We ran GGA-PBEsol on t-hafnia (remark: doubtful) and found that its calculated Eg (direct) is 4.676 eV. In experiments on HfO2 (monoclinic, P21/c), the smallest direct gap is 5.61 eV (powder, 300 K, diffuse reflectance).